Computed values

At the r²SCAN level, KCo4S4 (I4/m) shows a heat of formation of -0.6 eV atom⁻¹.
At the r²SCAN level, La4ZrSnSb4 (I4/m) shows a ρ_calc of 6.32 g/cc, a ΔE vs. competing phases of 135 meV atom⁻¹, a cohesion energy of 4.70 eV atom⁻¹ and a DOS at the Fermi level of 0.18 per eV per atom.
According to r²SCAN, tetragonal Fe2 Si2 U1 (I4/mmm) has a mean atomic volume of 16 Å³ per atom.
At the r²SCAN level, trigonal Au1 Gd4 N1 O4 (P3̄m1) shows a mean atomic volume of 17 Å³ per atom.
According to r²SCAN, tetragonal I3 Na7 O2 (I4/mmm) has a ρ_calc of 3.48 g/cc, a ΔE vs. competing phases of 0 meV atom⁻¹ and a cohesion energy of 2.86 eV atom⁻¹.
At the r²SCAN level, rhombohedral Cr1 N2 Sc1 (R3̄m) shows a max. atomic moment of 2.31 Bohr magnetons, a magnetic polarization J of 0.00 T and a ferromagnetic stabilization energy relative to the lowest competing magnetic order of -138 meV per magnetic atom.
At the r²SCAN level, tetragonal platinum monosulfide shows a net magnetization of 0.0 μB/atom.
According to r²SCAN, tetragonal La1 O6 Ru2 Sr1 (I4/mmm) has a heat of formation of -2.2 eV atom⁻¹.
According to HSE, BaYO(BO3) (P-6) has a calculated band gap Eg of 5.5 eV.
According to r²SCAN, orthorhombic As1 Mn3 Sb2 (Cmcm) has a heat of formation of -0.3 eV atom⁻¹.
At the r2SCAN+rVV10 level, tetragonal K5 Te3 (I4/m) shows a heat of formation of -1.2 eV atom⁻¹.
According to r2SCAN+rVV10, monoclinic gadolinium sesquichloride (C2/m) has a heat of formation of -2.2 eV atom⁻¹.
According to r2SCAN+rVV10, monoclinic Ba1 P3 (C2/m) has a mean atomic volume of 26 Å³ per atom.
According to r²SCAN, rhombohedral As2 Li2 Pd2 Zr1 (R3̄m) has a heat of formation of -0.8 eV atom⁻¹.
At the r²SCAN level, anti-Ruddlesden-Popper Ca4Sb2O (I4/mmm) shows a G-modulus of 37 GPa and an E-modulus of 90 GPa.
According to r²SCAN, cubic indium oxyhydroxide (P2₁3) has a calculated minimum direct energy gap of 2.42 eV. As measured, InO(OH) (Pmn21) has an optical gap of 3.7 eV (at an unstated temperature, by diffuse reflectance, on a powder).
According to GGA-PBE, cubic La2 Mg3 Tb3 (Pn3̄m) (remark: 4f levels left out) has a calculated band gap Eg of 0.0 eV.
At the HSE level, cubic As1 Na1 Pt1 (P2₁3) shows a calculated band gap Eg of 0.0 eV.
At the r²SCAN level, monoclinic C2 La2 N4 O1 (Pm) shows a net magnetization of 0.0 μB/atom.
At the r²SCAN level, rhombohedral barium hexafluoroplatinate(IV) (R3̄) shows a net magnetization of 0.0 μB/atom.
According to r²SCAN, orthorhombic Ba1 Li1 Sb1 (Pnma) has a net magnetization of 0.0 μB/atom.
According to r²SCAN, orthorhombic Cl2 Se1 Zr1 (Pnma) has a net magnetization of 0.0 μB/atom.
At the DD-RSH-CAM with spin-orbit coupling level, cubic Ca1 I6 Mg1 Rb2 (Fm3̄m) shows a calculated band gap Eg of 4.8 eV.
At the r2SCAN+rVV10 level, cubic F6 Rb2 Re1 (Fm3̄m) shows a mean atomic volume of 17 Å³ per atom.
According to GGA-PBE, cubic sodium fluoroborate (F4̄3m) has a calculated minimum direct energy gap of 6.08 eV.
At the HSE level, tetragonal Au1 Cs2 Sn1 (I4̄2m) shows a calculated minimum direct energy gap of 1.04 eV.
At the HSE06+D3 level, hexagonal I3 Kr1 Mo1 (P6₃/mmc) shows a max. atomic moment of 2.18 Bohr magnetons and a magnetic polarization J of 0.00 T.
According to a learned potential, on a structure that the potential relaxed and DFT didn't, orthorhombic Fe1 Sc2 Si2 (Cmmm) has a V_MLIP (MLIP-relaxed geometry, not DFT-relaxed) of 16.67 Å³ per atom, a MLFF formation energy E_form of the MLFF-optimised structure without DFT re-optimisation of -0.460 eV atom⁻¹ and a ML-potential decomposition energy (negative if stable, structure relaxed by the potential and not by DFT) of 274 meV atom⁻¹.
At the r2SCAN+U+rVV10 level, orthorhombic Ba1 Mn2 O4 (Pbcm) shows a net magnetization of 0.3 μB/atom.
At the GGA-PBE level, orthorhombic Ga5 Li13 (Amm2) shows a calculated band gap Eg of 0.0 eV.
According to r²SCAN, trigonal Ca3 Li5 Mn1 N6 (P31m) has a net magnetization of 0.0 μB/atom.
At the r2SCAN+rVV10 level, tetragonal Cs2 Mn1 O2 (I4/mmm) shows a ρ_calc of 4.44 g/cc and a cohesion energy of 3.60 eV atom⁻¹.